Simulation summary

With r²SCAN, we obtain for InZr2Te4 (P2/m) a DOS within ~0.2 eV of E_F of 0.424 states/eV per atom, a Voigt–Reuss–Hill shear modulus of 16.92 GPa, a VRH-averaged elastic modulus E of 41.75 GPa, a ν_H of 0.234, a longitudinal acoustic velocity (polycrystalline average) of 2.943 km s⁻¹ and an aggregate shear-wave velocity V_S of 1.735 km s⁻¹.
With rVV10, we obtain for ordered Ga0.875Al0.125S (P3m1) (+1% biaxial strain in the (0001) plane) an average volume per atom of 22.7 Å³/atom.
Calculations on TaCs3Se4 (I-42m) (at 1.5 GPa) with HSE yield an electron effective mass of 0.81 m_e.
Calculations on Au3RhKC6N6 (P312) with r²SCAN yield an average volume per atom of 18.1 Å³/atom.
Calculations on Zn3Pt2Ce (P6/mmm) (-1% biaxial strain in the (0001) plane) with GGA-PBEsol yield a calculated electronic band gap of 0.00 eV.
Calculations on CuMnSi (Cm) with GGA-PBEsol (remark: doubtful) yield an E_f of -0.19 eV atom⁻¹.
With DFT-LDA, we obtain for NiCu (P3m1) (at 2 GPa) an average volume per atom of 10.4 Å³/atom.
With PET-OMat-S (machine-learned potential), we obtain for CoFeB2 (Amm2) (+1% biaxial strain in the (100) plane) an E(ε) − E(0) of 1.891 meV/atom and an average of the two in-plane principal stresses (tension taken as positive) of 3.755 GPa.
With GGA-PBEsol, we obtain for Ag2KCs3As2 (Pm) (on the lattice of Cs3KAg2P2) a direction-averaged hole mass m_h (harmonic mean) of 1.542 m_e, a Voigt–Reuss–Hill shear modulus of 9.32 GPa, a VRH-averaged elastic modulus E of 24.83 GPa, a ν_H of 0.333 and a longitudinal acoustic velocity (polycrystalline average) of 2.668 km s⁻¹.
With GGA-PBEsol, we obtain for Ga2AgPd (P4/mmm) an E_f of -0.28 eV atom⁻¹.
With rev-vdW-DF2, we obtain for CaS2 (Pna2_1) a calculated smallest valence-to-conduction band gap at the same k-point of 2.025 eV.
With DD-RSH-CAM, we obtain for PICl6 (P-421m) (at 4 GPa) a calculated smallest valence-to-conduction band gap at the same k-point of 4.908 eV and a median photon energy hν for optical transitions of 10.62 eV.
Calculations on C2H7N3S2 (P-1) (at 3 GPa) with rVV10 (remark: doubtful: the cell may not be fully relaxed) yield a direction-averaged hole mass m_h (harmonic mean) of 3.114 m_e.
With GGA-PBEsol, we obtain for CuPdPtRu (F-43m) a calculated electronic band gap of 0.00 eV.
With GGA-PBEsol, we obtain for PdPt4FeSb (P4/mmm) an E_f of -0.23 eV atom⁻¹.
With PET-MAD-S 1.6 (machine-learned potential), we obtain for Cu4TlRbCl4I2 (Pm) a Voigt–Reuss–Hill shear modulus of 10.82 GPa, a VRH-averaged elastic modulus E of 27.11 GPa, a ν_H of 0.253, a longitudinal acoustic velocity (polycrystalline average) of 2.588 km s⁻¹, an aggregate shear-wave velocity V_S of 1.488 km s⁻¹ and a θ_D from the mean sound velocity of 164.8 K.
Calculations on Nb4BaO6 (P4/mmm) with WC yield a DOS within ~0.4 eV of E_F of 0.271 states/eV per atom.
With HSE, we obtain for Pb2SiTeSe3 (P21/m) (on the lattice of Ba2SiTeSe3) a calculated electronic band gap of 1.61 eV.
Calculations on Zn2Be2STe3 (Pmm2) (at 0.5 GPa) with r²SCAN yield a strong optical absorption onset E_onset at 10 μm⁻¹ of 3.296 eV, an optical reflectivity at a wavelength of 589 nm of 23.76 %, a RI at 589 nm of 2.902, an imaginary refractive index (589 nm) of 0.009, a RI at 193 nm of 2.075 and an imaginary refractive index (193 nm) of 2.642.
Calculations on IrCs4S4 (C2/m) with HLE17 (remark: not the ground state) yield a highest spin moment of any atom of 1.437 μB.
With PBEsol+DMFT, we obtain for Co2FeMn3 (P4/mmm) a calculated electronic band gap of 0.00 eV.
In experiments on CdGeP2 (I-42d), the volume is 22.15 Å³/atom (diffraction). With vdW-DF-C09, we obtain for chalcopyrite CdGeP2 an average volume per atom of 22.7 Å³/atom.
With GGA-PBEsol, we obtain for TaVGe (P-62m) a net magnetization of 0.33 μB/atom.
Calculations on KBaAs (P-62m) (on the lattice of KBaSb) with MS2 yield an electron effective mass of 0.15 m_e.
With rev-vdW-DF2, we obtain for PtMo2Se2Te4 (P-6m2) (-1% biaxial strain in the (0001) plane) an average volume per atom of 24.7 Å³/atom.
With GGA-PBEsol, we obtain for PtPd4RuSi3 (Amm2) an incompressibility of 205 GPa.
Calculations on IrGe4 (P3_121) (-3% biaxial strain in the (0001) plane) with HISS yield a DOS within ~0.4 eV of E_F of 0.172 states/eV per atom, an E(ε) − E(0) of 28.13 meV/atom and an average of the two in-plane principal stresses (tension taken as positive) of -9.041 GPa.
With GGA-PBEsol, we obtain for Ta2CuO6 (Cmmm) an average volume per atom of 11.4 Å³/atom.
With r²SCAN, we obtain for Co3Ru (P4/mmm) (on the lattice of MnCo3) a DOS within ~0.2 eV of E_F of 0.884 states/eV per atom, a spin polarization P close to the Fermi level of -49.83 % and a highest spin moment of any atom of 2.152 μB.
With rev-vdW-DF2, we obtain for Ga5N4Sb (R3m) a DOS within ~0.2 eV of E_F of 0.133 states/eV per atom.
With GGA-PBEsol, we obtain for PrPd2In (Fm-3m) a calculated electronic band gap of 0.00 eV.
With PET-OMat-S (machine-learned potential), we obtain for Zn3MgSe3Te (Amm2) a lowest Γ-point phonon frequency excluding acoustic modes (imaginary reported as negative) of 46.66 cm-1.